DFT-HSE06 run on Mn-Fe-Co-Pd compound MnFe4Co2Pd (I4/mmm, #139) finished: magnetic moment per atom = 2.5 μ_B/atom
DFT-r2SCAN run on Pt3Zn7 (Amm2) finished: ρ_calc = 12.14 g cm⁻³, average nearest-neighbor distance ⟨d_NN⟩ = 2.630 Å, lattice parameter along the a axis = 3.785 Å, lattice constant b = 3.696 Å, cell parameter along the c axis = 20.39 Å, average Zn-site bond length (12 nearest neighbors) = 2.727 Å
DFT-PBEsol run on La-Au-Pb compound La3Au2Pb4 (C2/m, #12) (remark: without LO-TO splitting) finished: highest optical phonon frequency at Γ = 135 1/cm
rev-vdW-DF2 run on molybdenum vanadium sulfide (Mo3VS8) (P-6m2, #187), pressurized to 3 GPa finished: lattice parameter along the a axis = 3.139 Å, cell parameter along the c axis = 23.50 Å, ρ_calc = 4.927 g cm⁻³, average nearest-neighbor distance ⟨d_NN⟩ = 2.383 Å, minimum distance from V to its nearest neighbors = 2.337 Å, maximum first-shell V–neighbour separation r_max = 2.337 Å
DFT-r2SCAN run on Co-Ni-Al compound Co2NiAl5 (I4mm, #107) finished: average DOS within approximately ±0.2 eV of the Fermi level = 0.510 states/eV per atom
DFT-HSE06 run on MgCdPbHgSe4 (I-4, #82) finished: theoretical minimum vertical band gap = 2.307 eV
MS2 run on C12H18Cd2Cl4N6S2 (P-1, #2) finished: theoretical minimum vertical band gap = 3.613 eV
MGGAC run on ordered MoSSe0.5Te0.5, 2D sheet finished: freestanding-film absorptance A(589 nm) = 7.200 %, freestanding-film absorptance A(193 nm) = 13.90 %
DFT-PBEsol run on CaO6Br2 (C2/c, #15) finished: theoretical minimum vertical band gap = 3.758 eV
DFT-r2SCAN run on cesium gallium oxide (CsGaO2) (Fd-3m, #227) finished: ρ_calc = 5.242 g cm⁻³, average nearest-neighbor distance ⟨d_NN⟩ = 2.237 Å, lattice parameter along the a axis = 8.409 Å, average Ga-site bond length (4 nearest neighbors) = 1.821 Å
r²SCAN+D3(BJ) run on Sb2STe2 (P2/m, #10) finished: lattice parameter along the a axis = 7.134 Å, lattice constant b = 4.157 Å, cell parameter along the c axis = 10.28 Å, ρ_calc = 5.887 g cm⁻³, average nearest-neighbor distance ⟨d_NN⟩ = 2.814 Å, angle between the a and c axes of the conventional cell = 100.8 deg
vdW-DF run on CrP2 (P-6m2) finished: elastic modulus C44 = 82.02 GPa, ν_H = 0.259, longitudinal wave velocity of the polycrystalline aggregate = 7.109 km s⁻¹, transverse wave speed c_T in a polycrystalline solid = 4.053 km s⁻¹, Debye temperature Θ_D from the average sound velocity = 540.0 K
DFT-r2SCAN run on V6MnCo (Cmmm), at 5 GPa finished: average volume per atom = 12 Å^3/atom
HSE06+D3(BJ) run on C34H20F4O2 (P-1, #2), pressurized to 3 GPa (remark: doubtful) finished: m_e* = 2.20 mₑ
LDA (VWN) run on Rh (Fm-3m), -1% uniaxial strain along [110] finished: average DOS within approximately ±0.2 eV of the Fermi level = 1.313 states/eV per atom, average Fermi velocity = 6.098 10⁵ m/s
GW (G₀W₀@HSE06) run on lithium barium orthosilicate (I-42m, #121) finished: theoretical VBM–CBM gap = 7.5 eV
DFT-r2SCAN run on potassium nickel telluride (KNi2Te2) (I4/mmm, #139) finished: average DOS within approximately ±0.2 eV of the Fermi level = 0.966 states/eV per atom
DFT-HSE06 run on In6AsP5 (P31m, #157), under +4.5% shear between [11-20] and [1-100] finished: average nearest-neighbor distance ⟨d_NN⟩ = 2.551 Å, minimum distance from P to its nearest neighbors = 2.536 Å, maximum first-shell P–neighbour separation r_max = 2.576 Å
DFT-r2SCAN run on Ti-Mo-Mn compound TiMoMn4 (F-43m, #216), +0.8% isotropic strain within the (001) plane finished: average volume per atom = 12 Å^3/atom
rVV10 run on PtSeTe (C2/m, #12) finished: lattice parameter along the a axis = 12.67 Å, lattice constant b = 3.977 Å, cell parameter along the c axis = 6.861 Å, ρ_calc = 9.057 g cm⁻³, average nearest-neighbor distance ⟨d_NN⟩ = 2.637 Å, angle between the a and c axes of the conventional cell = 121.6 deg
DFT-PBEsol run on RuCo2GeSi2 (Amm2, #38), under uniaxial strain of +2% in the [001] direction finished: average volume per atom = 12 Å^3/atom
optB88-vdW run on PdS2Br6 (P-1, #2), pressurized to 8 GPa finished: average volume per atom = 22 Å^3/atom
DFT-PBEsol run on Mn-Ag-Au compound MnAg9Au2 (P4/mmm, #123) finished: average DOS within approximately ±0.4 eV of the Fermi level = 0.351 states/eV per atom, spin polarization near the Fermi level = -29.69 %, max. atomic spin moment m_s = 3.976 Bohr magnetons, MCA energy (positive for easy-axis anisotropy) = -0.043 meV atom⁻¹, uniaxial magnetocrystalline anisotropy constant K_u (positive for easy axis) = -0.416 MJ/m³, μ_orb of the most magnetic element = 0.001 Bohr magnetons
HSE06+D3 run on C7BrF4N (Pna21), at 2 GPa finished: average volume per atom = 13 Å^3/atom; vs lab value: C7BrF4N (Pna21) at ambient pressure: volume 14.34 Å³/atom (180 K, diffraction)
SCAN+rVV10 run on Hf-Co-Ga compound HfCo2Ga (Pm-3m, #221) (remark: doubtful: it includes the strain energy of another functional's geometry) finished: enthalpy of formation = -0.4 eV/atom
DFT (LDA) run on Mg4CdS4Te (I4/m) finished: theoretical VBM–CBM gap = 0.9 eV
r²SCAN+SOC run on B2 TiAu (Pm-3m, #221), pressurized to 2.5 GPa (remark: doubtful) finished: magnetic moment per atom = 0.5 μ_B/atom
DFT-PBEsol run on MgHgZn2S3Se (Cm) finished: compression modulus = 64 GPa
DFT-HSE06 run on ordered Hf0.5Zr1.5MoSi2 (Amm2, #38), -2% isotropic strain within the (001) plane finished: theoretical VBM–CBM gap = 0.0 eV
DFT-PBEsol run on calcium indium aluminum selenide (CaInAlSe4) (I-4, #82) (remark: doubtful: it relaxed to a cell whose proportions differ from the given one's by over 8%) finished: average volume per atom = 27 Å^3/atom
DFT-r2SCAN run on Cs2SrClI3 (Immm, #71), in the Cs2CaClI3 lattice finished: theoretical VBM–CBM gap = 4.7 eV
AM05 run on iron digermanide (P4/mmm, #123), collinear AFM, moments changing sign from one (001) plane to the next finished: magnetic moment per atom = 0.0 μ_B/atom